## orthorhombic YF3 (Pnma)
vdW-DF-cx results
volume: 12 Å³/atom
measured: volume = 11.95 Å³/atom (diffraction)

## osmium ditelluride (OsTe2) (Pa-3)
MS2 results
volume: 22 Å³/atom
measured: volume = 21.81 Å³/atom (diffraction)

## tetragonal γ-lithium aluminate
HSEsol results
volume: 10 Å³/atom
measured: volume = 10.43 Å³/atom (345 K, diffraction)

## LuRh2 Laves phase
PBE+D3 results
volume: 17 Å³/atom
measured: volume = 16.99 Å³/atom (diffraction)